How well do first-principles methods describe RhTe6Cl3 (R-3c)?

Lattice constant c. Calculations give 9.704 Å with r2SCAN+D3(BJ). Measurements give 9.677 Å (single crystal, 293 K, single-crystal X-ray diffraction).

Lattice constant a. Calculations give 14.4 Å with r2SCAN+D3(BJ). Experiment gives 14.248 Å (single crystal, 293 K, single-crystal X-ray diffraction).